Calculated properties

Q: What does DFT (LDA) give for Co3InN (space group #221)?
A: The net moment is 0.5 μB/atom.

Task: estimate the DFT (LDA) result for Mn2CoIn (space group F-43m) (-0.5% biaxial strain in the (111) plane) (remark: not the ground state).
Answer: net moment 1.9 μB/atom
As measured, unstrained Mn2CoIn (F-43m) has a saturation moment per atom of 0.475 μB (polycrystal, 5 K, SQUID).

Q: What does GAM give for CdI2-type VI2 (uniaxial [1-100] strain of +3%, laterally clamped)?
A: The net moment is 1.0 μB/atom.

Q: What does PBEsol+SOC give for D022 VPd3 ([100], [001] shear strain component = +4.5%)?
A: The net moment is 0.1 μB/atom.

Task: estimate the r2SCAN+SOC result for VCo (space group #221) (in the unit cell of VRu).
Answer: net moment 1.0 μB/atom

Task: estimate the PBEsol+SOC result for CoGa (space group #198).
Answer: net moment 0.2 μB/atom

Q: What does SOGGA give for FePt2Hg (space group #123) (in the unit cell of FePt2Zn)?
A: The net moment is 0.8 μB/atom.

Q: What does DFT-PBEsol give for Nb3Co (space group Pm-3n) (on the lattice of Nb3Rh)?
A: The net moment is 0.0 μB/atom.

Task: estimate the LDA+SOC result for VWSe2Te2 (space group #156).
Answer: net moment 0.1 μB/atom

Q: What does PBEsol+SOC give for rhombohedral GdOF?
A: The net moment is 2.3 μB/atom.

Task: estimate the SCAN result for Rh3CuNi4 (space group #123).
Answer: net moment 0.7 μB/atom

Q: What does DFT-HSE06 give for Sc2ZrTiCu8 (space group #139)?
A: The net moment is 0.1 μB/atom.

Task: estimate the r2SCAN+rVV10 result for MnRuNiAl (space group F-43m).
Answer: net moment 1.0 μB/atom

Q: What does SOGGA give for MgMn2Zn4O7 (space group #160) (remark: not the ground state)?
A: The net moment is 0.7 μB/atom.

Task: estimate the SCAN+rVV10 result for TiTaMg2 (space group P4/mmm).
Answer: net moment 0.3 μB/atom

Task: estimate the DFT (LDA) result for MnAlTe (space group #216) (in the unit cell of MnRhTe).
Answer: net moment 0.9 μB/atom

Task: estimate the WC result for VRuPtAu (space group #47) (remark: doubtful).
Answer: net moment 0.1 μB/atom

Q: What does DFT-HSE06 give for AgNi2VS4 (space group #111) (+1.2% axial strain in the [110] direction)?
A: The net moment is 0.2 μB/atom.

Q: What does r2SCAN+SOC give for L12 FeCu3 (remark: not the ground state)?
A: The net moment is 0.7 μB/atom.

Q: What does v2-sregTM give for Gd2MnFe2 (space group #71) (at 2.5 GPa) (remark: doubtful: the cells may be in different spin or electronic states, so their differences needn't come from the stated change)?
A: The net moment is 2.5 μB/atom.

Task: estimate the LDA (VWN) result for Pd4Ni (space group #139).
Answer: net moment 0.4 μB/atom

Q: What does DFT-PBEsol give for SrFe2S4 (space group #87)?
A: The net moment is 0.0 μB/atom.

Q: What does MS-B86bl give for MnSb2 (space group #140)?
A: The net moment is 1.1 μB/atom.

Task: estimate the DFT-HSE06 result for YCo4Ga (space group F-43m).
Answer: net moment 1.2 μB/atom
As measured, YCo4Ga (alloy, P6/mmm) has a saturation moment per atom of 0.7167 μB (4 K, magnetisation to 9 T).

Task: estimate the WC result for Mn2Co3Al (space group #65) (biaxial ε_∥ = +1.5%, (100) plane).
Answer: net moment 1.3 μB/atom

Q: What does MS-PBEl give for Mg2VTaN4 (space group #10)?
A: The net moment is 0.2 μB/atom.

Task: estimate the LDA+SOC result for SnVSe2Te2 (space group #156).
Answer: net moment 0.1 μB/atom

Task: estimate the AM05 result for BaVF6 (space group R-3m).
Answer: net moment 0.1 μB/atom

Task: estimate the WC result for Fr2MoAgCl6 (space group #225).
Answer: net moment 0.3 μB/atom

Q: What does LDA+U+SOC give for PdNiF6 (space group R-3)?
A: The net moment is 0.2 μB/atom.
Experimentally, it has a saturation moment per atom of 0.177 μB (LiSbF6 type, 4.2 K, magnetization vs 1/H).

Task: estimate the DFT-HSE06 result for V2S3Te (space group #156) (in the unit cell of Ge2S3Te).
Answer: net moment 0.4 μB/atom

Q: What does BLYP give for L10 CoPt (space group P4/mmm) (-2.4% uniaxial strain along [110])?
A: The net moment is 1.1 μB/atom.
When unstrained CoPt (P4/mmm) is measured, the net moment is 1.2 μB/atom.